DFT results

GLLB-SC run on vacancy-ordered double perovskite Cs₂PtCl₆ finished: calculated smallest direct gap = 3.590 eV [measured: optical gap 2.16 eV (powder)]
HSE run on tetragonal Ca₂TaO₄ (I4/mmm, no. 139) (remark: doubtful: it includes the strain energy of another functional's geometry) finished: formation energy = -2.85 eV per atom
DD-RSH-CAM run on GaBPAs (R3m), +2.4% biaxial strain in the (0001) plane, other dimensions held finished: calculated smallest direct gap = 1.566 eV
PET-OMAD-S (machine-learned potential) run on monoclinic TaNbN (Cm, no. 8) finished: volume = 13.2 Å³ per atom
GGA-PBEsol run on YbRuSe3 (Pnma) finished: formation energy = -0.87 eV per atom
HSE run on rhombohedral BaSrZr₂O₆ (R3m, no. 160) finished: calculated band gap = 4.88 eV
r2SCAN+D3(BJ) run on triclinic C₁₈H₁₂N₄ (P1̄, no. 2), at a pressure of 2 GPa finished: volume = 9.3 Å³ per atom [measured: C18H12N4 (P-1) at ambient pressure: volume 11.19 Å³/atom (295 K, diffraction)]
r²SCAN run on Ta3WS6 (R3), +2.4% uniaxial strain along [11-20] finished: density of states within about 0.2 eV of the Fermi level = 0.485 states/eV per atom, energy relative to the unstrained cell = -2.268 meV/atom, uniaxial stress, positive in tension = -0.706 GPa
EAM (force field) run on Zr4Co (Ibam) finished: shear modulus (Hill average) = 28.20 GPa, Young's modulus (Hill average) = 77.99 GPa, Poisson's ratio (Hill average) = 0.383, longitudinal speed of sound in a polycrystal = 4.632 km/s, transverse speed of sound in a polycrystal = 2.019 km/s, elastic Debye temperature = 248.7 K
r²SCAN run on rhombohedral IrBO₃ (R3̄c, no. 167) finished: volume = 9.3 Å³ per atom
HSE06+D3 run on triclinic SeS (P1, no. 1), under biaxial strain of +2% in the (001) plane finished: lattice constant a = 4.692 Å, lattice constant b = 4.748 Å, lattice constant c = 9.214 Å, density = 3.061 g/cm³, mean distance to the nearest neighbour = 2.144 Å, shortest distance from S to its first shell of neighbours = 2.031 Å [measured: unstrained SeS (phase not stated): density 3.056 g/cm³ (273 K)]
MACE-MPA-0 (machine-learned potential) run on cubic TiTaNbCo (F4̄3m, no. 216) finished: shear modulus (Hill average) = 59.32 GPa, Young's modulus (Hill average) = 161.9 GPa, elastic constant C11 = 309.5 GPa, elastic constant C12 = 145.0 GPa, elastic constant C44 = 47.56 GPa, Poisson's ratio (Hill average) = 0.365
r2SCAN+rVV10 run on CdSn₅O₆, sheet, ε_biax = -0.8% in plane (remark: doubtful) finished: ionization potential = 5.03 eV
GGA-PBEsol run on trigonal ScGaN₂ (P3m1, no. 156), at a pressure of 1.5 GPa finished: lattice constant a = 3.350 Å, lattice constant c = 5.212 Å, density = 4.677 g/cm³, mean distance to the nearest neighbour = 1.978 Å, shortest distance from Ga to its first shell of neighbours = 1.938 Å, longest distance from Ga to its first shell of neighbours = 2.007 Å
rev-vdW-DF2 run on rhombohedral Ga₃B₄N₄P₃ (R3m, no. 160) finished: density of states within about 0.4 eV of the Fermi level = 0.102 states/eV per atom
r2SCAN+D4 run on triclinic C₄H₄N₂O₃ (P1̄, no. 2), at a pressure of 3 GPa finished: hole mass (harmonic mean over directions) = 2.914 m_e